First-principles data

Within DFT-PBEsol, halite (sodium chloride) is found to have a Poisson's ratio (Hill average) of 0.259, a longitudinal speed of sound in a polycrystal of 4.627 km/s, a transverse speed of sound in a polycrystal of 2.641 km/s and an elastic Debye temperature of 312.3 K. As measured, it has a Poisson's ratio of 0.25 (298 K), a longitudinal speed of sound of 4.528 km/s (NaCl structure, polycrystal, derived from elastic constants and density, VRH average), a transverse speed of sound of 2.612 km/s (rock salt, 300 K, Hill average of measured single-crystal constants, ultrasonic pulse) and a Debye temperature of 321 K (from elastic constants). Within DFT-PBEsol, γ-TiAl in P4/mmm is found to have a density of states within about 0.4 eV of the Fermi level of 0.879 states/eV per atom, a shear modulus (Hill average) of 72.98 GPa, a Young's modulus (Hill average) of 182.2 GPa, a highest zone-centre vibration of the computed cell of 333.3 cm⁻¹, a Poisson's ratio (Hill average) of 0.248 and a longitudinal speed of sound in a polycrystal of 7.437 km/s. Experiment gives TiAl (γ, P4/mmm) a shear modulus of 70.1 GPa, a Young's modulus of 185 GPa (298 K) and a Poisson's ratio of 0.238. RuCoSi$_{2}$ in P4/mmm was studied in WC, where its density of states within about 0.2 eV of the Fermi level equals 0.456 states/eV per atom and its mean Fermi velocity equals 3.910 10⁵ m/s. Within DFT-PBE, SrMg2As2 in P-3m1 is found to have a theoretical smallest direct gap of 1.554 eV. zinc-blende beryllium selenide in F-43m (external pressure of 20 GPa) was studied in DFT-r2SCAN (remark: without LO-TO splitting), where its top optical phonon equals 625 cm-1. Experiment gives BeSe (F-43m) a highest zone-centre phonon of 501 cm⁻¹ (film, Raman scattering). CaCS3 in R-3c was studied in MACE-MPA-0 (machine-learned potential) (remark: doubtful: it relaxed to a cell whose proportions differ from the given one's by over 8%), where its lowest optical phonon at the zone centre (negative if imaginary) equals -87.89 cm⁻¹. B3 aluminum phosphide (+0.75% shear, axes [001] and [110]) was studied in GW (G0W0@PBE), where its theoretical band gap equals 2.28 eV. When unstrained AlP (F-43m) is measured, the band gap is 2.45 eV (300 K, indirect absorption edge). wurtzite BeO in P63mc was studied in DFT-PBEsol, where its shear modulus (Hill average) equals 154.2 GPa, its Young's modulus (Hill average) equals 374.6 GPa, its elastic constant C11 equals 437.4 GPa, its elastic constant C12 equals 126.9 GPa and its elastic constant C13 equals 90.46 GPa. Experimentally, BeO (P63mc) has a shear modulus of 168 GPa (isotropic average of measured elastic constants), a Young's modulus of 310 GPa (wurtzite, ceramic, 298 K), a C11 of 470 GPa (bromellite, 298 K), a C12 of 126.5 GPa (single crystal, 300 K) and a C13 of 88.48 GPa (single crystal).